First-principles data

We ran PBEsol on Cr3WSb4 [No. 10] and found that its density of states within about 0.2 eV of the Fermi level is 0.635 states/eV per atom, its spin polarisation near the Fermi level is 33.67 % and its largest spin moment on one atom is 2.784 μB.

When LiCo6Ge3Si3 [No. 187] (under 3 GPa pressure) is calculated with PBE, the lattice constant a is 4.955 Å, the lattice constant c is 7.456 Å, the density is 6.942 g/cm³, the mean distance to the nearest neighbour is 2.360 Å and the mean distance from the Li site to its 2 nearest neighbours is 2.465 Å.

When Ba2PCl [R-3m] is calculated with LDA (remark: doubtful), the mean electronic relative permittivity is 6.515 and the long-wavelength refractive index (mean over directions) is 2.553.

When SnGe3S2Se2 [No. 44] (under 0.5 GPa pressure) is calculated with MACE-MPA-0 (machine-learned potential), the volume is 24.2 Å³/atom.

When Li3CaMnP3 [No. 148] is calculated with PBE, the hole mass (harmonic mean over directions) is 1.346 m_e and the largest spin moment on one atom is 1.916 μB.

We ran RPBE+D3 on CsBaClI2 [No. 47] and found that its calculated smallest direct gap is 3.704 eV.

We ran PBEsol on Sc2InAlN4 [No. 12] (ε_[100] = +0.8%, uniaxial) and found that its volume is 11.0 Å³/atom.

We ran PBE on palladium and found that its bulk modulus is 168 GPa. Experimentally, Pd (Fm-3m) has a bulk modulus of 180.8 GPa (298 K, isothermal).

When a sheet of TaRe2S5Se (in-plane uniaxial ε = +2.4%, ⊥ shortest lattice translation) is calculated with PBE (remark: doubtful), the work function is 4.71 eV.

When Al4O5 [No. 63] (under 10 GPa pressure) is calculated with MACE-MPA-0 (machine-learned potential), the volume is 9.9 Å³/atom.

When Cd2SeTe [P-6m2] is calculated with SevenNet-0 (machine-learned potential), the volume is 26.8 Å³/atom.

When CoPt3GeSi3 [No. 6] is calculated with PBE, the lattice constant a is 5.508 Å, the lattice constant b is 3.567 Å, the lattice constant c is 6.005 Å, the density is 11.27 g/cm³, the mean distance to the nearest neighbour is 2.386 Å and the β of the conventional cell is 90.26 °.

We ran PET-OMAD-S (machine-learned potential) on cesium hexafluoroantimonate [No. 148] and found that its volume is 18.9 Å³/atom. Measurements on it find a volume of 18.62 Å³/atom (diffraction).

We ran PBE on GaScO3 [R3c] (+1.6% uniaxial strain along [11-20]) and found that its mean transverse strain is -0.516 %.

We ran PBE+D3(BJ) on TaPt3Se8 [No. 10] (+1.2% (100) biaxial strain) and found that its lattice constant a is 5.313 Å, its lattice constant b is 3.735 Å, its lattice constant c is 12.82 Å, its density is 9.126 g/cm³, its mean distance to the nearest neighbour is 2.541 Å and its shortest distance from Se to its first shell of neighbours is 2.521 Å.

When SmPtSi3 [No. 107] (-1.5% (001) biaxial strain) is calculated with SevenNet-l3i5 (machine-learned potential), the volume is 17.7 Å³/atom.

We ran PET-OMAD-S (machine-learned potential) on VNb2N3 [No. 189] and found that its energy of formation is -1.28 eV/atom.

When Sc2Ti2O7 [No. 227] is calculated with mBJ, the calculated smallest direct gap is 3.551 eV.

We ran PBE on monoclinic Nb6C5 [C2/m] (-2.4% uniaxial strain along [100]) and found that its calculated band gap is 0.00 eV. Measurements on unstrained Nb6C5 (phase not stated) find a band gap of 0 eV (a metal, no gap).

We ran r²SCAN+rVV10 on MgO [P42/mnm] and found that its calculated band gap is 4.21 eV. In experiments on MgO (rocksalt, Fm-3m), the band gap is 7.5 eV (direct).

When ramsdellite manganese dioxide (-3% (001) biaxial strain) is calculated with SevenNet-l3i5 (machine-learned potential), the volume is 10.4 Å³/atom. When unstrained MnO2 (Pnma) is measured, the volume is 9.85 Å³/atom (diffraction).

When In2GaBTe6 [No. 187] is calculated with r²SCAN+rVV10 (remark: doubtful: it includes the strain energy of another functional's geometry), the energy of formation is 0.13 eV/atom.

When InB3N2P2 [No. 25] is calculated with PBE+D3(BJ), the calculated smallest direct gap is 0.534 eV.

We ran r2SCAN on Cs5AuSb2 [No. 166] and found that its calculated smallest direct gap is 1.514 eV.

When quartz-type aluminum arsenate is calculated with PBE, the volume is 14.6 Å³/atom. Experiment gives AlAsO4 (P3121) a volume of 13.61 Å³/atom (173 K, diffraction).

We ran PBEsol on Bi2RuFeO6 [No. 146] (-0.5% (0001) biaxial strain) (remark: doubtful) and found that its density of states within about 0.2 eV of the Fermi level is 0.675 states/eV per atom and its spin polarisation near the Fermi level is 22.94 %.

When TaNb2N3 [No. 187] (+3% (0001) biaxial strain) is calculated with r2SCAN, the strain normal to the (0001) plane is -0.941 %.

We ran PBEsol on BaSrFeBiO6 [No. 216] (+1.2% (001) biaxial strain) (remark: not the ground state) and found that its density is 6.975 g/cm³, its mean distance to the nearest neighbour is 2.117 Å, its shortest distance from O to its first shell of neighbours is 1.852 Å, its longest distance from O to its first shell of neighbours is 1.897 Å and its strain normal to the (001) plane is -0.662 %.

We ran PBE on HfZr3Se8 [No. 12] (+1.8% shear, axes [100] and [010]) (remark: doubtful) and found that its density of states within about 0.4 eV of the Fermi level is 0.333 states/eV per atom.

We ran PET-OMat-S (machine-learned potential) on Sr2IrCoO6 [No. 87] and found that its volume is 12.6 Å³/atom.

When AuZn3 [No. 166] is calculated with PBE, the density of states within about 0.2 eV of the Fermi level is 0.275 states/eV per atom.

We ran r2SCAN on MoAl5 [P6322] (+2% uniaxial strain along [0001], other dimensions held) and found that its mean distance to the nearest neighbour is 2.772 Å, its shortest distance from Mo to its first shell of neighbours is 2.769 Å and its longest distance from Mo to its first shell of neighbours is 2.811 Å.